Calculated properties

Formula	Space group	System	Method	Remark	Result	measured
Hf2Zr2VSe10	C2/m	two-dimensional (2D) nanosheet, 1 ML	PBEsol+DMFT	-	largest long-lived d-shell local moment in the paramagnetic state 1.353 μB; maximum equal-time d-shell moment 2.039 μB; mass enhancement m*/m 2.380	-
Hf5Ga3	P6_3/mcm	-	DFT-r2SCAN	-	a 7.942 Å; cell parameter along the c axis 5.675 Å	a = 7.96, c = 5.678 Å (powder X-ray diffraction)
InAl3As3Sb	P3m1	-	DFT-PBEsol	-	ΔHf -0.26 eV per atom	-
LiNi2P2	I4/mmm	neutral vacancy on the P sublattice, cell size N_atoms = 25	DFT-r2SCAN	-	average outward displacement of the defect's nearest neighbors 0.048 Å; maximum change in position of a host atom 0.135 Å	-
BaSrCd2Hg2	Imm2	-	PET-OMAD-S (machine-learned potential)	-	incompressibility 35 GPa	-
Mg2Cd2S3Se	P3m1	Hg substituting for Cd (next to 1 S and 3 Se), 1 in 8	DFT-PBEsol	-	calculated maximum bandgap in the neighbourhood of the Fermi energy 1.116 eV; calculated energy of the lowest unoccupied state relative to the highest occupied state 1.116 eV	-
Mo3As	Pm-3n	-	DFT-PBEsol	-	average volume per atom 14.8 Å3/atom	-
CaCo4As2	-	(100) slab, film thickness ~14 Å, plane indexed on the ordered lattice, Bi replacing the outermost As atoms	DFT-HSE06	doubtful	vacuum work function 4.01 eV	-
Bi2SbTe	R-3m	-	optB86b-vdW	-	density of electronic states g(E) within roughly 0.2 eV on either side of the Fermi level 0.659 states/eV per atom; ⟨vF⟩ 9.924 10⁵ m/s	-
Sc4Au3Sn	R-3m	(10-10) face, 5.6 Å slab	DFT-PBEsol	-	E_surf 1.24 J/m²	-
FeSb2O6	-	(100) slab, approximately 9 Å thick, with S on the outermost O sites	DFT-r2SCAN	-	total magnetic moment per atom 0.44 μ_B/atom	-
Sc10Ga3Sb3	P-62m	neutral vacancy on the Sc sublattice (next to 3 Ga, 3 Sb and 8 Sc), 32-atom supercell, referenced to the pure elements	DFT-PBEsol	-	formation enthalpy 2.17 eV	-
AuCu2Sn3	R-3	(11-20) face, 7.3 Å slab	DFT-r2SCAN	-	density of electronic states g(E) within roughly 0.2 eV on either side of the Fermi level 0.515 states/eV per atom	-
La2Pd4InAl	P-3m1	-	WC	-	density of electronic states g(E) within roughly 0.2 eV on either side of the Fermi level 0.530 states/eV per atom	-
CdHg4ZnS6	Cm	-	SCAN+rVV10	doubtful: the gap is so narrow that the bands may be inverted	CBM effective mass 0.04 m_0	-
PtCuZn3Sn2	P63/mmc	neutral Sn vacancy, 42-atom cell	DFT-PBEsol	-	density of electronic states g(E) within roughly 0.4 eV on either side of the Fermi level 0.271 states/eV per atom	-
Cr2Te2BrI	Pmm2	two-dimensional (2D) nanosheet, 1 ML	HSE06+D3(BJ)	-	calculated band-gap energy 0.00 eV	-
NaLaOsH6	F-43m	Ca-for-Na substitution, substituted fraction x = 1/8	DFT-r2SCAN	doubtful: the moment doesn't fit the electron count, so bands are partly filled on this k-mesh	net μ_spin per cell 0.771 μB; maximum local spin moment 0.029 μB	-
Y2IrPt3Al4	P-4m2	neutral Pt on the Ir site, 40-atom supercell, referenced to the pure elements	MS0	doubtful: it includes the strain energy of another functional's geometry	formation enthalpy -0.63 eV	-
Ca2RhAgN	P4/mmm	Sr-for-Ca substitution, substituted fraction x = 1/12	r2SCAN+D3(BJ)-ATM	-	density of electronic states g(E) within roughly 0.4 eV on either side of the Fermi level 0.356 states/eV per atom	-
LaRh2P2	Cmme	-	DFT-PBEsol	-	density of electronic states g(E) within roughly 0.4 eV on either side of the Fermi level 0.514 states/eV per atom	-
PdCu5Zn6	Cmmm	(010) surface, 11.4 Å film	DFT-r2SCAN	-	vacuum work function 4.54 eV	-
hexagonal tripotassium bismuthide	P6_3/mmc	(0001) face, 16.3 Å slab	HISS+SOC	-	ionization potential 2.26 eV	-
ScAu8Ag2	-	(100) slab, film thickness ~14 Å, plane indexed on the ordered lattice, Li replacing the outermost Ag atoms	vdW-DF-cx	-	vacuum work function 3.49 eV	-